Task: estimate the r²SCAN+D3(BJ)-ATM result for Ba1 Ge1 Mg1 [P2_13, #198].
Answer: calculated largest spacing between adjacent energy levels near the Fermi level 0.792 eV and calculated HOMO-LUMO energy gap ΔE_HL 0.792 eV

Task: estimate the HSE06 hybrid DFT result for Zn substituting for Ga (site 2 of 3) in In3Ga3AlAs7 [Cm] (1 in 9).
Answer: calculated largest spacing between adjacent energy levels near the Fermi level 0.901 eV and calculated HOMO-LUMO energy gap ΔE_HL 0.000 eV

As measured, undoped Rb2ZrCl4Br2 (alloy, Fm-3m) has an optical gap of 3.78 eV (optical band gap).
Task: estimate the HSE06 hybrid DFT result for Hf substituting for Zr in Rb2ZrCl4Br2 [I4/m] (1 in 4).
Answer: calculated largest spacing between adjacent energy levels near the Fermi level 4.507 eV and calculated HOMO-LUMO energy gap ΔE_HL 4.507 eV

Task: estimate the r²SCAN+rVV10 result for Cr1 H5 Rb2 [P4/mmm, #123] (remark: not the ground state).
Answer: calculated largest spacing between adjacent energy levels near the Fermi level 1.931 eV and calculated HOMO-LUMO energy gap ΔE_HL 1.931 eV

Task: estimate the LAK result for SrSiO3 [Pm-3m].
Answer: calculated largest spacing between adjacent energy levels near the Fermi level 3.623 eV and calculated HOMO-LUMO energy gap ΔE_HL 3.623 eV

Q: What does HSE06 hybrid DFT give for Sn(In) in Ba3 Cl1 In1 Se4 [I4/mcm, #140] (1 out of 4)?
A: The calculated largest spacing between adjacent energy levels near the Fermi level is 1.790 eV, the calculated HOMO-LUMO energy gap ΔE_HL is 0.550 eV, the total magnetization of the cell is 1 Bohr magnetons and the highest spin magnetic moment among all atomic sites is 0.190 Bohr magnetons.

Experimentally, BaZrO3 (Pm-3m) has a band gap of 4.74 eV (cubic perovskite, UV-visible transmittance).
Task: estimate the HSE06 hybrid DFT result for cubic perovskite BZO.
Answer: calculated largest spacing between adjacent energy levels near the Fermi level 4.711 eV and calculated HOMO-LUMO energy gap ΔE_HL 4.711 eV

Q: What does r2SCAN meta-GGA give for Cs2 Ni1 Pt2 Se4 [Fmmm, #69]?
A: The calculated largest spacing between adjacent energy levels near the Fermi level is 1.029 eV and the calculated HOMO-LUMO energy gap ΔE_HL is 1.029 eV.

Q: What does revPBE0 give for Cu(Cd) in ordered Mg0.75Cd0.25Se [P-43m, #215] (1 out of 8)?
A: The calculated largest spacing between adjacent energy levels near the Fermi level is 1.930 eV, the calculated HOMO-LUMO energy gap ΔE_HL is 1.781 eV, the total magnetization of the cell is 1 Bohr magnetons and the highest spin magnetic moment among all atomic sites is 0.532 Bohr magnetons.

Q: What does HSE12s give for Cl(I) in Br2 I1 Tl1 [P6_3/mmc, #194] (1 out of 8)?
A: The calculated largest spacing between adjacent energy levels near the Fermi level is 2.438 eV and the calculated HOMO-LUMO energy gap ΔE_HL is 2.438 eV.

Task: estimate the SCAN+rVV10 result for Cd1 Rb1 Se2 Tl1 [C2/m, #12].
Answer: calculated largest spacing between adjacent energy levels near the Fermi level 1.424 eV and calculated HOMO-LUMO energy gap ΔE_HL 1.424 eV

Q: What does HSE06 hybrid DFT give for sodalite-type tetracalcium trialuminate?
A: The calculated largest spacing between adjacent energy levels near the Fermi level is 5.564 eV and the calculated HOMO-LUMO energy gap ΔE_HL is 5.564 eV.

Task: estimate the PBEsol+D3 result for Te substituting for S (site 2 of 4) in BS2 [P21/c] (3.12% Te).
Answer: calculated largest spacing between adjacent energy levels near the Fermi level 2.084 eV and calculated HOMO-LUMO energy gap ΔE_HL 2.084 eV

Measurements on undoped Ga0.25Al0.75As (alloy, F-43m) find a band gap of 2.0 eV (300 K, indirect, Schottky barrier photoresponse).
Q: What does TM give for neutral Vac(Al) (site 2 of 2) in ordered Ga0.25Al0.75As [I-42m, #121] (periodic cell with 32 atoms) (remark: doubtful)?
A: The calculated largest spacing between adjacent energy levels near the Fermi level is 1.128 eV.

Task: estimate the r²SCAN+D3(BJ) result for neutral Vac(Al) (site 2 of 2) in monoclinic Y4Al2O9 (periodic cell with 60 atoms).
Answer: calculated largest spacing between adjacent energy levels near the Fermi level 3.295 eV and calculated HOMO-LUMO energy gap ΔE_HL 1.175 eV

Q: What does B3LYP give for a neutral Cd-on-Te antisite (next to 4 Cd) in Mg3Cd3Se4Te2 [P3m1] (48-atom cell)?
A: The calculated largest spacing between adjacent energy levels near the Fermi level is 1.178 eV and the calculated HOMO-LUMO energy gap ΔE_HL is 0.271 eV.